First-principles data

Within GAM, Cu2CdGeSe2Te2 in C2 (biaxially strained by -2.4% in the (010) plane) is found to have a mean atomic volume of 28 A^3/atom. A15 Nb3Sn in Pm-3n (+1.6% uniaxial strain along [001]) was studied in hybrid DFT (HSE06), where its computed bandgap equals 0.0 eV. Experiment gives unstrained Nb3Sn (A15, Pm-3n) a band gap of 0 eV (a metal, no gap). Within DFT (PBEsol), CaSe2 in C2/c is found to have a formation energy from the elements of -1.3 eV per atom. Hf3S5Te in P3m1 was studied in r2SCAN+D3(BJ), where its crystal density equals 6.468 g/cm^3, its ⟨d_NN⟩ equals 2.572 Å, its lattice constant a equals 3.668 Å and its average Hf-site bond length (first coordination sphere) equals 2.538 Å. Within DFT (r2SCAN), Ta5C3Sb2 in R-3m is found to have a mean atomic volume of 15 A^3/atom. gamma-TeO2 in P212121 was studied in DFT (r2SCAN), where its computed bandgap equals 3.5 eV. Experimentally, TeO2 (P43212) has a band gap of 3.69 eV (powder, 295 K, diffuse reflectance). A 2D slab of indium trichloride (InCl3) (keeping the InBr3 lattice) was studied in HSEsol, where its computed direct band gap equals 4.790 eV. Within r2SCAN+D3(BJ)-ATM, V2In in Cmcm (remark: doubtful: the cells may differ in a second way, such as a distortion that only some of them made, so their differences needn't come from the stated change) is found to have a formation energy from the elements of 0.1 eV per atom. Ti3Ru in Pm-3n was studied in PET-MAD-S 1.6 (machine-learned potential), where its mean atomic volume equals 16 A^3/atom. Within DFT (r2SCAN), Ge2SiN4 in I-42d is found to have a mean atomic volume of 11 A^3/atom. C14H24Si2 in C2/m was studied in r2SCAN+D3(BJ) (remark: doubtful), where its orientationally averaged effective hole mass (harmonic average) equals 2.813 m₀. Mg2Fe3Ga in R-3m was studied in SevenNet-l3i5 (machine-learned potential), where its C44 equals 38.21 GPa, its isotropic Poisson ratio (VRH) equals 0.295, its polycrystalline P-wave velocity equals 5.150 km s⁻¹, its transverse sound velocity v_t of the polycrystalline aggregate equals 2.776 km s⁻¹ and its elastic Debye temperature θ_D equals 377.8 K.